First-principles data

Q: What does HSE06 give for ordered HgSe<sub>0.125</sub>Te<sub>0.875</sub> [Pmm2]?
A: The calculated energy band gap is 0.00 eV.

Task: estimate the r2SCAN+rVV10 result for InSnBi [P-43m].
Answer: calculated energy band gap 0.00 eV

Q: What does r2SCAN give for Ba<sub>2</sub>MnTeO<sub>6</sub> [Fm-3m]?
A: The V/N is 13.9 Å³/atom.
Experiment gives it a volume of 13.91 Å³/atom (diffraction).

Task: estimate the r2SCAN result for TiNi7 [P-6m2].
Answer: spin polarization around the Fermi energy -71.66 % and largest local magnetic moment (spin contribution) 0.715 Bohr magnetons

Q: What does r2SCAN give for Ta<sub>3</sub>SnO<sub>8</sub> [P2]?
A: The E<sub>form</sub> is -2.64 eV/atom.

Task: estimate the WC result for Ga<sub>2</sub>Al<sub>3</sub>PAs<sub>4</sub> [Imm2].
Answer: directionally averaged hole effective mass (harmonic mean) 0.198 m_e

Task: estimate the PBEsol result for Cd<sub>6</sub>HgTe<sub>7</sub> [R3m] (remark: doubtful: the gap is so narrow that the bands may be inverted).
Answer: directionally averaged hole effective mass (harmonic mean) 0.086 m_e

Task: estimate the MACE-MPA-0+D3(BJ) (machine-learned potential) result for GaCl<sub>3</sub> [P-1] (under an applied pressure of 2 GPa).
Answer: V/N 24.3 Å³/atom
When GaCl3 (C2/m) at ambient pressure is measured, the volume is 29.31 Å³/atom (diffraction).